Simulation summary

Compound	Symmetry	System	measured	Method	Remark	V/N [A^3/atom]
titanium aluminum selenide TiAlSe$_3$	Pnma, No. 62	-	-	PBEsol	-	20
vanadium chromium germanide V$_6$CrGe	Pm$\bar{3}$, No. 200	ε_[001] = -2.4%, uniaxial	-	r²SCAN	-	13
platinum nickel silicide Pt$_2$Ni$_3$Si$_4$	P3m1, No. 156	-	-	PET-OMat-S (machine-learned potential)	-	14
calcium fluoride CaF$_2$	P4$_2$/mnm, No. 136	-	CaF2 (Fm-3m): volume 13.50 Å³/atom (100 K, diffraction)	MACE-MPA-0 (machine-learned potential)	-	17
Ag$_2$FeSe$_2$O$_6$	R$\bar{3}$m, No. 166	-	-	PBEsol	not the ground state	13
NiOF$_3$	C2/m, No. 12	ε_[010] = -2.4%, uniaxial	-	rVV10	-	12
GaAs	P63/mmc	-	GaAs (F-43m): volume 22.59 Å³/atom (diffraction)	HSE06	-	19
Ca-Pd-Au-In compound Ca$_2$PdAu$_3$In$_2$	P3m1, No. 156	at 2 GPa	-	LDA	-	20
Nb2MnAu9	P4/mmm	-	-	PBEsol	-	17
W$_2$Pt$_2$Se$_5$Te$_3$	P3m1, No. 156	-	-	rVV10	-	24
Pt-Pb-Sn compound Pt$_2$PbSn	Fdd2, No. 43	-	-	PBEsol	-	21
TaTi2	P63/mmc	-	-	r²SCAN	-	17
HfFe4Al8	I4/mmm	at 10 GPa	-	PBEsol	-	13
SnGe4Se5	C2/m	-	-	PBEsol	-	22
cadmium mercury telluride Cd$_3$HgTe$_4$	Fmm2, No. 42	ε_[110] = -0.75%, uniaxial	-	r²SCAN	-	35
zinc lead tin sulfide Zn$_2$Pb$_3$SnS$_6$	P3m1, No. 156	-	-	HSE06	doubtful: it relaxed to a cell whose proportions differ from the given one's by over 8%	25
Be$_2$Ge$_2$PSbAs$_2$	C2, No. 5	-	-	r²SCAN	-	20
scandium aluminum tantalum oxide ScAlTa$_2$O$_8$	P2, No. 3	-	-	PBEsol	-	11
Cu$_2$ZnSnSSe$_3$	P1, No. 1	-	-	PBEsol	-	22
C$_{11}$H$_{12}$FIN$_4$O$_3$	P1, No. 1	at 2 GPa	C11H12FIN4O3 (P1) at ambient pressure: volume 10.30 Å³/atom (293 K, diffraction)	MACE-MPA-0+D3(BJ) (machine-learned potential)	-	10
MgCdZnSe$_2$S	P1, No. 1	P1 ordering, 56% unlike pairs	-	SevenNet-l3i5 (machine-learned potential)	-	25
Ir-Al compound IrAl$_8$	I4/mmm, No. 139	-0.75% (110) biaxial strain	-	r²SCAN	-	15
tantalum niobium tungsten sulfide TaNbWS$_6$	Cm, No. 8	-	-	r²SCAN+D3(BJ)	-	19
hafnium nitride Hf$_5$N$_4$	I4/m, No. 87	-2.4% (110) biaxial strain	-	CHGNet 0.3.0 (machine-learned potential)	-	13